DFT results

As measured, Ca3CuIrO6 (C2/c) has a volume of 12.33 Å³/atom (diffraction). With DFT-r2SCAN, we obtain for Ca₃CuIrO₆ (calcium copper iridium oxide) (C2/c) a volume of 12.3 Å³ per atom.

With DFT-r2SCAN, we obtain for Zr₅C₄N (R3̄m) a volume of 12.9 Å³ per atom.